First-principles data

Within rigid-ion Morse (force field), SnSiO4 (F-43m) (at 1.5 gigapascals) is found to have a cell volume per atom of 22 Å³/atom.

BaSrTi2O6 (BST 50/50) (Pmm2) was studied in GGA-PBEsol, where its cell volume per atom equals 12 Å³/atom.

TiCoAl2 (Fm-3m) was studied in GGA-PBE, where its cell volume per atom equals 14 Å³/atom.

Within r²SCAN, SrGa2Sn (P4/mmm) (at 0.5 gigapascals) is found to have a cell volume per atom of 24 Å³/atom.

When InBi (P4/nmm) is measured, the volume is 29.88 Å³/atom (diffraction). Within r²SCAN, InBi (indium monobismuthide) (Fm-3m) is found to have a cell volume per atom of 31 Å³/atom.

Within GGA-PBEsol, Sn2CO2 (I-4m2) (at 3 gigapascals) is found to have a cell volume per atom of 14 Å³/atom.

Within PET-OMat-S (machine-learned potential), MgHf2O5 (Cmcm) (+0.75% uniaxial strain along [001]) is found to have a cell volume per atom of 14 Å³/atom.

Si2GeN4 (P21/m) (biaxially strained by +2.4% in the (100) plane) was studied in GFN1-xTB (tight binding), where its cell volume per atom equals 12 Å³/atom.

YTaS2 (R-3m) was studied in GGA-PBE, where its cell volume per atom equals 18 Å³/atom.

Within GFN1-xTB (tight binding), SiSn (Cm) is found to have a cell volume per atom of 27 Å³/atom.

Y2Sc3AlN6 (Cm) was studied in r²SCAN, where its cell volume per atom equals 12 Å³/atom.

Within GGA-PBE, CsCl-type cobalt monoaluminide (at 10 gigapascals) is found to have a cell volume per atom of 11 Å³/atom.

Within MACE-MPA-0 (machine-learned potential), GePb2O6 (C222) is found to have a cell volume per atom of 24 Å³/atom.

HfZr3O8 (I-42m) (biaxially strained by +2.25% in the (001) plane) was studied in PET-MAD-S 1.6 (machine-learned potential), where its cell volume per atom equals 12 Å³/atom.

When GeSe (Pnma) at ambient pressure is measured, the volume is 22.91 Å³/atom (diffraction). cubic germanium(II) selenide (at 4 gigapascals) was studied in AM05, where its cell volume per atom equals 21 Å³/atom.

Within PET-OMat-S (machine-learned potential), Cr3CuZn4 (Im-3m) is found to have a cell volume per atom of 14 Å³/atom.